Calculations on La₅Ge₃ (P6₃/mcm) with r²SCAN0 yield a m_spin(La) of 0.15 μ_B.
Calculations on antifluorite Na₂O with GGA-PBE yield an atomic volume of 14.6 A^3/atom. Measurements on it find a volume of 14.25 Å³/atom (diffraction).
With HSE06+D3, we obtain for bunsenite (NiO) (remark: D3 may have made this false) a ΔHf of -1.49 eV/atom. Experimentally, it has a formation enthalpy of -239.7 kJ/mol, or -1.242 eV/atom (rocksalt, 298 K).
With r²SCAN+D3, we obtain for tetragonal WSi₂ an atomic volume of 13.2 A^3/atom. Experiment gives it a volume of 13.48 Å³/atom (diffraction).
Calculations on AgCd₂GaS₄ (Pmn2₁) with optB88-vdW yield a ΔHf of -0.61 eV/atom.
Calculations on orthorhombic PtSi (Pnma) with AM05 yield an atomic volume of 14.8 A^3/atom. In the lab, it shows a volume of 14.95 Å³/atom (diffraction).
Calculations on MnV2O4 (Fd-3m) with revPBE yield a bulk modulus K of 159 GPa.
Calculations on hexagonal WC (P6̄m2) with vdW-DF2 yield an atomic volume of 11.1 A^3/atom. In experiments on WC (P-6m2), the volume is 10.38 Å³/atom (300 K, diffraction).